[r2SCAN+rVV10] ordered Ba0.2Ca0.8Se (space group C2/m, #12): volume = 28 Å³/atom
[r²SCAN] Sc6As5S (space group C2/m, #12): volume = 20 Å³/atom
[r²SCAN] ordered In0.125Ga0.875N (space group Cm, #8): volume = 12 Å³/atom
[r2SCAN+rVV10] ordered Mg0.5Cd0.5Se (space group P3m1, #156): volume = 27 Å³/atom
[r2SCAN+rVV10] HgAg2SiTe2Se2 (space group C2, #5): volume = 28 Å³/atom
[r2SCAN+U+rVV10] NiPNO5 (space group Pmn2_1, #31): volume = 14 Å³/atom
[r2SCAN+rVV10] LuRbSe2 (space group R-3m, #166): volume = 29 Å³/atom [measured: volume 29.06 Å³/atom (153 K, diffraction)]
[r²SCAN] K3Cu2HP4O14 (space group P-1): volume = 13 Å³/atom
[r²SCAN] Ga5Mn2Sc (space group I4/mmm, #139): volume = 16 Å³/atom
[r2SCAN+U] Fe2O5Te (space group P2_1/c, #14): volume = 13 Å³/atom
[r²SCAN] Ruddlesden-Popper Al2Sm2SrO7: volume = 11 Å³/atom
[r²SCAN] PtSr3O6 (space group R-3, #148): volume = 16 Å³/atom